Simulation summary

r2SCAN meta-GGA run on Zr4Al4C7 (space group P-3m1) finished: mean atomic volume = 12.3 A^3/atom
r2SCAN meta-GGA run on Zn4In8Se15S (space group P3m1) finished: mean atomic volume = 26.5 A^3/atom
r2SCAN meta-GGA run on Zn2Ga4Se5S3 (space group P21) finished: mean atomic volume = 22.8 A^3/atom
r2SCAN meta-GGA run on Fe6RuPd (space group P4mm) finished: mean atomic volume = 12.4 A^3/atom
r2SCAN+rVV10 run on white P (space group P-1) finished: mean atomic volume = 25.9 A^3/atom [lab value: volume 26.47 Å³/atom (158 K, diffraction)]
r2SCAN meta-GGA run on La4Ni13Br (space group R-3m) finished: mean atomic volume = 17.7 A^3/atom
HSE06 hybrid DFT run on Sc2Ga4O9 (space group C2/m) finished: mean atomic volume = 11.4 A^3/atom
r2SCAN meta-GGA run on Sc2Zr3Si3 (space group P63/mcm) finished: mean atomic volume = 19.1 A^3/atom
rev-vdW-DF2 run on Ge2TeBr2 (space group R-3m) finished: mean atomic volume = 28.6 A^3/atom
rev-vdW-DF2 run on CaIrSn2 (space group Cmcm) finished: mean atomic volume = 22.2 A^3/atom
r2SCAN meta-GGA run on Ni9Au2O13 (space group Cm) finished: mean atomic volume = 10.5 A^3/atom
r2SCAN meta-GGA run on CsLaIr4Si4 (space group P4/nmm) finished: mean atomic volume = 21.1 A^3/atom
r2SCAN meta-GGA run on LuCoAl (space group Pnma) finished: mean atomic volume = 16.9 A^3/atom
r2SCAN meta-GGA run on Mg6Rh (space group Cmcm) finished: mean atomic volume = 20.2 A^3/atom
r2SCAN meta-GGA run on TlMg4Te30O65 (space group R3), non-spin-polarized finished: mean atomic volume = 14.7 A^3/atom
r2SCAN+U run on KBaNiUO6 (space group P4/nmm) finished: mean atomic volume = 13.8 A^3/atom
r2SCAN+rVV10 run on SO3 (space group P21/c) finished: mean atomic volume = 12.7 A^3/atom [lab value: volume 13.78 Å³/atom (diffraction)]
r2SCAN meta-GGA run on Ni3InGa3 (space group P-3m1) finished: mean atomic volume = 14.5 A^3/atom
r2SCAN+rVV10 run on Er10ZrCoNi7Bi11 (space group P1) finished: mean atomic volume = 23.1 A^3/atom
r2SCAN meta-GGA run on SrCa(O2)2 (space group P2/c) finished: mean atomic volume = 13.2 A^3/atom
DFT (PBEsol) run on V-phase Sc2AlSi2 finished: mean atomic volume = 17.0 A^3/atom
r2SCAN meta-GGA run on PdGeSb (space group P21/c) finished: mean atomic volume = 20.5 A^3/atom
r2SCAN+rVV10 run on ScNbBi2 (space group P-3m1) finished: mean atomic volume = 25.7 A^3/atom
HSE06 hybrid DFT run on CsNd2CuSe3S (space group Cmcm) finished: mean atomic volume = 28.5 A^3/atom
r2SCAN meta-GGA run on Y2(O2)3 (space group P-1) finished: mean atomic volume = 11.3 A^3/atom
PBE0 run on Sc2O3 (space group R-3c) finished: mean atomic volume = 11.6 A^3/atom [lab value: Sc2O3 (Ia-3): volume 11.92 Å³/atom (diffraction)]
r2SCAN meta-GGA run on ScTaFe2 (space group Fm-3m) finished: mean atomic volume = 14.4 A^3/atom
r2SCAN meta-GGA run on Ga5Al3SiO14 (space group Cm) finished: mean atomic volume = 10.0 A^3/atom
DFT (PBEsol) run on ScGe2 (space group Cmcm) finished: mean atomic volume = 17.8 A^3/atom
r2SCAN meta-GGA run on La2Os3Rh (space group P63/mmc) finished: mean atomic volume = 19.2 A^3/atom
r2SCAN meta-GGA run on NiBe3 (space group I4/mmm) finished: mean atomic volume = 8.3 A^3/atom
r2SCAN+rVV10 run on SrPdO3 (space group Pnma) finished: mean atomic volume = 13.3 A^3/atom